Benchmark for NaLiNi(PO4)F (P21/c)

Volume
- calculated, r2SCAN+U: 10.55 Å³/atom
- experiment: 10.54 Å³/atom (293 K, diffraction)